Calculated properties

[r2SCAN] NiRhGe2 (space group Pmc21): formation enthalpy = -0.41 eV per atom
[r²SCAN+rVV10] Cs2Bi2O5 (space group P1): total magnetic moment per atom = 0.00 μ_B/atom
[HSE06] ScV3O9 (space group C2/c): theoretical direct band gap = 4.25 eV, crystal density = 2.62 g cm⁻³, ΔE vs. competing phases = -42 meV per atom
[r²SCAN+U] PrCrO4 (space group I41/amd): formation enthalpy = -2.73 eV per atom
[r2SCAN] Ti3Al5 (space group Pmmm), (112) facet: work function = 4.44 eV
[r²SCAN+rVV10] In3AsTe3 (space group Cm): total magnetic moment per atom = 0.00 μ_B/atom
[the RPA on formation and cohesion (on r²SCAN's orbitals)] Mn2NbS6 (space group C2/m) (remark: from α-Mn): RPA energy of formation ΔEf = -0.79 eV per atom
[PBEsol+DMFT at 600 K with a fixed double counting, paramagnetic] Mg3HfNi8 (space group R3m): energy gap from paramagnetic DMFT = 0.0 eV, DMFT mass renormalization = 1.43, linear specific-heat coefficient γ (DMFT, per f.u.) = 31.4 mJ/(mol K²), largest instantaneous local magnetic moment along one axis from DMFT = 0.99 μB, largest long-time local moment (z component, paramagnetic DMFT) = 0.11 μB
[r²SCAN+rVV10] TlScSe2 (space group R-3m), (0001) facet: VBM depth below vacuum = 3.97 eV
[G0W0 from r²SCAN] 3R-cuprous chromite, start: r²SCAN: r2SCAN+G0W0 band gap = 2.67 eV, smallest direct QP gap between same-spin bands from single-shot GW on r2SCAN = 2.92 eV, spin splitting of the conduction band edge (r2SCAN+G0W0) = 0.00 eV, exchange splitting of the valence band maximum from G₀W₀ on top of r²SCAN = 0.00 eV; vs expt.: band gap 3.2 eV
[r2SCAN] YMoN3 (space group R3c): formation enthalpy = -1.05 eV per atom
[r2SCAN] rock-salt ZrS (space group Fm-3m): crystal density = 5.74 g cm⁻³, atomization energy per atom = 5.88 eV per atom, total DOS at the Fermi energy = 0.658 per eV per atom
[r²SCAN+D4] phosphorus pentasulfide (P4S10) (space group P-1), (1-10) facet: specific surface energy = 0.09 J/m2
[the RPA on the spins' coupling (on r²SCAN+U's orbitals)] CaFeSi2O6 (space group C2/c) (remark: too small to rank the orders): E_AFM − EFM (RPA) = 0.0 meV per magnetic atom
[HSE06] monoclinic samarium niobate (remark: 4f levels left out): theoretical direct band gap = 5.35 eV; vs expt.: band gap 4.95 eV (monoclinic fergusonite, powder, UV-vis diffuse reflectance)
[r2SCAN] Li4P2O7 (space group P-1): modulus of rigidity = 32 GPa, Young modulus = 82 GPa
[the RPA on the volume (on r²SCAN's orbitals)] Sr2P4O12·6H2O (space group P-1): RPA equilibrium volume = 10.51 Å3/atom; vs expt.: volume 10.60 Å³/atom (diffraction)
[r²SCAN+rVV10] AgZn2GaS4 (space group I-42m): total magnetic moment per atom = 0.00 μ_B/atom
[r2SCAN] SrAg9Al2 (space group I4_1/amd), (210) facet: work function = 4.00 eV
[derived from the RPA on the spins' coupling (on r²SCAN+U's orbitals)] Cd2MnTe3 (space group P3m1): ΔE_RPA = E(FM) − E(lowest antiparallel order) = 14 meV per magnetic atom
[r2SCAN] HfFeAl (space group Cmcm): B0 = 130 GPa
[HSE06] Nb3VO8 (space group Cm): formation enthalpy = -2.68 eV per atom
[r2SCAN] cementite (iron carbide): V/N = 9.6 Å3/atom; vs expt.: volume 9.70 Å³/atom (300 K, diffraction)
[r2SCAN] Ag2CdGeO4 (space group I-4): V/N = 13.9 Å3/atom
[r2SCAN] W2B3 (space group Imm2): theoretical electronic band gap = 0.00 eV
[r2SCAN] Th2Al3Si (space group Pmm2): modulus of rigidity = 58 GPa, Young modulus = 146 GPa
[r²SCAN+U] V4O9 (space group Pnma): modulus of rigidity = 47 GPa, Young modulus = 123 GPa
[r2SCAN] ZrMoN2 (space group Pnma): total magnetic moment per atom = 0.00 μ_B/atom
[the relaxation of a second structure type (r²SCAN+rVV10)] LiBeAs (space group P4/nmm): change in DFT band gap on going to the half-Heusler structure = -0.10 eV, ΔV/V_initial (initial phase → half-Heusler) = -0.6 %
[r2SCAN] YbPdSn2 (space group Cmcm): formation enthalpy = -0.70 eV per atom
[r²SCAN+rVV10] La4Ge3 (space group I-43d): formation enthalpy = -0.98 eV per atom
[r2SCAN] YRuO3 (space group Pnma), (010) facet (remark: may be polar): specific surface energy = 1.72 J/m2